First-principles data

We ran r²SCAN+rVV10 on C$_{20}$H$_{14}$CuN$_{10}$O$_{14}$S$_{4}$ [P$\bar{1}$] and found that its V/N is 11.2 Å^3/atom.
When NiMn$_{2}$V$_{3}$(PO$_{4}$)$_{6}$ [R3] is calculated with r²SCAN+U, the V/N is 12.1 Å^3/atom.
We ran r²SCAN+rVV10 on C12H9CdN3O4 [P-1] and found that its V/N is 9.7 Å^3/atom.
When Sc$_{2}$PtZn$_{3}$ [Fmmm] is calculated with r2SCAN, the V/N is 16.9 Å^3/atom.
When BaRhIrSb$_{2}$ [I$\bar{4}$m2] is calculated with r²SCAN+rVV10, the V/N is 24.5 Å^3/atom.
In the lab, C6H8Mn3O10P2 (P21/c) shows a volume of 11.73 Å³/atom (293 K, diffraction). When C6H8Mn3O10P2 [P21/c] is calculated with r²SCAN+rVV10, the V/N is 11.6 Å^3/atom.
When NaGd2F7 [R-3m] is calculated with r2SCAN, the V/N is 14.7 Å^3/atom.
When Ni5P4 (P63mc) is measured, the volume is 12.20 Å³/atom (293 K, diffraction). We ran r2SCAN on pentanickel tetraphosphide [P6$_{3}$mc] and found that its V/N is 11.9 Å^3/atom.
When Sc$_{2}$V$_{2}$Ge$_{2}$C [I4/mmm] is calculated with r2SCAN, the V/N is 15.8 Å^3/atom.
When V2ZnN [P63/mmc] is calculated with r2SCAN, the V/N is 11.6 Å^3/atom.
Measurements on (VO)2(SeO3)2·5H2O (C2/c) find a volume of 10.34 Å³/atom (120 K, diffraction). We ran r²SCAN+U+rVV10 on (VO)$_{2}$(SeO$_{3}$)$_{2}$·5H$_{2}$O [C2/c] and found that its V/N is 10.0 Å^3/atom.
We ran r2SCAN on strontium thioaluminate [I422] and found that its V/N is 23.6 Å^3/atom.
When ScNi$_{4}$Sn$_{6}$ [I$\bar{4}$2m] is calculated with r2SCAN, the V/N is 19.0 Å^3/atom.
When AlVMoO$_{6}$ [P4$_{2}$nm] is calculated with r²SCAN+U, the V/N is 9.9 Å^3/atom.
When ScAsTe [P4/nmm] is calculated with r2SCAN, the V/N is 22.4 Å^3/atom.
In experiments on FeF3 (R-3c), the volume is 12.98 Å³/atom (diffraction). When hexagonal tungsten bronze iron(III) fluoride is calculated with r²SCAN+U, the V/N is 14.9 Å^3/atom.
When CrVWO$_{6}$ [P$\bar{3}$1c] is calculated with r²SCAN+U, the V/N is 10.5 Å^3/atom.
When Ni$_{2}$ZnGa$_{2}$ [P$\bar{3}$m1] is calculated with r2SCAN, the V/N is 13.5 Å^3/atom.
We ran r2SCAN on Mn$_{2}$HfS$_{4}$ [P4$_{1}$22] and found that its V/N is 20.8 Å^3/atom.
When CeBr2Cl6 [C2/c] is calculated with r²SCAN+rVV10, the V/N is 31.6 Å^3/atom.
When In$_{3}$PuBr$_{6}$ [P2$_{1}$/c] is calculated with r²SCAN+U, the V/N is 36.6 Å^3/atom.
We ran r2SCAN on Pd$_{8}$ZnSb$_{2}$ [C2/m] and found that its V/N is 16.3 Å^3/atom.
We ran r²SCAN+U+rVV10 on NaSrFe2Cl8 [C2/m] and found that its V/N is 27.3 Å^3/atom.
We ran r2SCAN on La$_{2}$Cu$_{4}$InSn$_{3}$ [P$\bar{4}$m2] and found that its V/N is 21.4 Å^3/atom.